DFT results

[PET-MAD-S 1.6 (machine-learned potential)] Pb3Sr2BaSe4S2 (C2, #5): V/N = 30 A^3/atom
[r2SCAN+SOC] AuPt3 (Cmmm, #65): V/N = 16 A^3/atom
[OFR2] Hf2N (R-3m, #166): V/N = 15 A^3/atom
[r²SCAN] Sc2Y (R-3m, #166): V/N = 27 A^3/atom
[r2SCAN+D3(BJ)-ATM] YKS2 (R-3m, #166), (11-20) in-plane biaxial strain of +2%: V/N = 26 A^3/atom [experiment: unstrained YKS2 (R-3m): volume 25.54 Å³/atom (293 K, diffraction)]
[rVV10] BiSBr (P21/m, #11), (100) in-plane biaxial strain of +1.6%: V/N = 31 A^3/atom [experiment: unstrained BiSBr (Pnma): volume 26.00 Å³/atom (diffraction)]
[r2SCAN+D3(BJ)] AlGaInAs3 (P3m1, #156), -1.5% [0001] uniaxial strain: V/N = 24 A^3/atom
[LDA] Al2PSb (Cm): V/N = 24 A^3/atom
[WC] TiSi3C4 (P-4m2), at 4 GPa: V/N = 11 A^3/atom
[MS2] B1 CdO, (110) in-plane biaxial strain of -2.25%: V/N = 13 A^3/atom [experiment: unstrained CdO (Fm-3m): volume 12.94 Å³/atom (diffraction)]
[GGA-PBEsol] AgNi2V (P4/mmm, #123): V/N = 13 A^3/atom
[vdW-DF3-opt2] SnTiS2Se2 (P1, #1): V/N = 23 A^3/atom
[PET-OMat-S (machine-learned potential)] MgCs2H4 (I4/mmm, #139): V/N = 20 A^3/atom [experiment: MgCs2H4 (Pnma): volume 23.59 Å³/atom (diffraction)]
[HSE12] SnPb2STe2 (Imm2, #44): V/N = 31 A^3/atom
[SG4] Rb2SeBr4 (I4/mmm, #139): V/N = 39 A^3/atom
[r²SCAN] Ga2CuAgS2Te2 (C2, #5): V/N = 24 A^3/atom
[LDA] CaScCu2Pb2 (P-3m1), +1.5% biaxial strain in the (0001) plane: V/N = 21 A^3/atom
[HSE] TaYAs (I4/mmm, #139), (001) in-plane biaxial strain of +2.25%: V/N = 21 A^3/atom
[GGA-PBEsol] In4Ag2Ti (P4/mmm, #123): V/N = 21 A^3/atom
[HSE] Ga4B2N4AsP (Cm): V/N = 12 A^3/atom
[HSE] NiCo2Ge2 (R3m, #160), +0.8% [11-20] uniaxial strain: V/N = 12 A^3/atom
[PET-MAD-S 1.6 (machine-learned potential)] AuFrS (Cmcm, #63): V/N = 36 A^3/atom
[r²SCAN] MgLaSi (I41md, #109): V/N = 26 A^3/atom
[LDA] TaSi5C6 (P3m1): V/N = 11 A^3/atom
[r²SCAN] rock-salt ZrO (Fm-3m): V/N = 12 A^3/atom [experiment: volume 12.33 Å³/atom (diffraction)]
[r²SCAN] Sr2CaZn3 (P4/mmm): V/N = 28 A^3/atom
[GFN1-xTB (tight binding)] NiAs-type AlAs (P63/mmc, #194), +2% [0001] uniaxial strain (remark: doubtful: it relaxed to a cell whose proportions differ from the given one's by over 8%): V/N = 17 A^3/atom [experiment: unstrained AlAs (F-43m): volume 22.67 Å³/atom (diffraction)]
[GGA-PBEsol] Cd4Mg3S5Se2 (R3m, #160): V/N = 25 A^3/atom
[HSE] GaTaTiC (P-3m1, #164), (0001) in-plane biaxial strain of +3%: V/N = 14 A^3/atom
[r2SCAN+rVV10] Cr2MnMo3V6 (Cmmm, #65), -1.2% [010] uniaxial strain: V/N = 13 A^3/atom
[HISS+SOC] zincblende InSb (F-43m, #216): V/N = 34 A^3/atom [experiment: volume 33.98 Å³/atom (diffraction)]
[PET-OMAD-S (machine-learned potential)] WTaSi2C4 (P3m1, #156): V/N = 12 A^3/atom